tetragonal TmNi₂B₂C (I4/mmm, #139) by rev-vdW-DF2 (remark: 4f moments left out) -> net magnetic moment 0.00 μB/atom
CrB-type NiB by r²SCAN -> lattice constant b 7.309 Å; vs experiment: a = 2.925, b = 7.396, c = 2.966 Å (diffraction, on the paper's own axes)
rhombohedral CsIO₃ (R3m, #160) by r2SCAN0 -> volume 20.3 Å³/atom; vs experiment: volume 20.37 Å³/atom (296 K, diffraction)
orthorhombic NdGaO₃ (Pnma, #62) by BLYP -> formation energy -2.64 eV/atom
tetragonal Cr₅B₃ (I4/mcm, #140) by MS2 -> spin moment of Cr 0.00 μB
La2O2Te (I4/mmm), on the r2SCAN structure by G₀W₀@PBE -> theoretical least direct gap 3.75 eV
orthorhombic LiEuPSe₄ (Ama2, #40) by PBE0 -> lattice constant a 9.825 Å, lattice constant b 9.967 Å, lattice constant c 7.589 Å; vs experiment: a = 10.559, b = 10.415, c = 6.492 Å (crystal structure refinement, on the paper's own axes)
Ni3Sn-type Mg₀.₇₅Cd₀.₂₅ by HSE06+D3 -> volume 20.3 Å³/atom
trigonal BaCu₂GeS₄ (P3₁21, #152) by r2SCAN+D4 -> volume 21.4 Å³/atom; vs experiment: BaCu2GeS4 (P31): volume 21.65 Å³/atom (diffraction)
AgIO3 (Pca21), on the r2SCAN+rVV10 structure by LAK -> theoretical band gap 2.88 eV; vs experiment: band gap 3.4 eV (approximate value)
monoclinic Ag₇PbP₃S₁₂ (P2₁/c, #14) by MS2 -> formation energy -0.20 eV/atom
B19 TiPt (Pmma, #51) by optB88-vdW -> formation energy -0.96 eV/atom
hexagonal YGa₂ (P6/mmm, #191) by r2SCAN+D4 -> volume 20.6 Å³/atom; vs experiment: volume 21.05 Å³/atom (diffraction)
Pb4(BO3)2(SO4) (P21/c) by GGA-PBE -> formation energy -1.65 eV/atom
orthorhombic Ba₃Gd₂P₄S₁₆ (Pbcn, #60) by r²SCAN -> formation energy -1.38 eV/atom
chalcopyrite CuInS₂ by revPBE -> formation energy -0.45 eV/atom; vs experiment: formation enthalpy -222 kJ/mol (give or take 0.034, from 902 to 1,110 K, by Knudsen-cell mass spectrometry)